[PET-OMat-S (machine-learned potential)] Co2Pt2GeSi3 (Pm): mean atomic volume = 14 Å3/atom
[DFT (PBE)] CdHgAsI (R3m), -2% biaxial strain in the (0001) plane: mean atomic volume = 37 Å3/atom
[DFT (PBE)] Cd2Ge2SSeTe2 (Pmm2): mean atomic volume = 27 Å3/atom
[r²SCAN+D3(BJ)] WMoS2Se2 (Pm), +1% biaxial strain in the (001) plane: mean atomic volume = 20 Å3/atom
[rev-vdW-DF2] CdS (Cmcm): mean atomic volume = 22 Å3/atom; vs experiment: CdS (F-43m): volume 24.81 Å³/atom (diffraction)
[DFT (PBE)] BiYO2Te (I4mm): mean atomic volume = 20 Å3/atom
[DFT (PBEsol)] Nb2WCN2 (P3m1): mean atomic volume = 11 Å3/atom
[DFT (PBEsol)] Si5C3Ge2 (R3m), at 2.5 GPa: mean atomic volume = 13 Å3/atom
[r2SCAN meta-GGA] hcp Sc (P63/mmc), at 4.5 GPa: mean atomic volume = 23 Å3/atom; vs experiment: Sc (P63/mmc) at ambient pressure: volume 25.00 Å³/atom (diffraction)
[r²SCAN+rVV10] tetragonal SnO: mean atomic volume = 17 Å3/atom; vs experiment: volume 17.48 Å³/atom (diffraction)
[r2SCAN meta-GGA] Rb2PtCl4 (P4/mmm): mean atomic volume = 32 Å3/atom
[DFT-LDA] GaBNP (P-6m2): mean atomic volume = 15 Å3/atom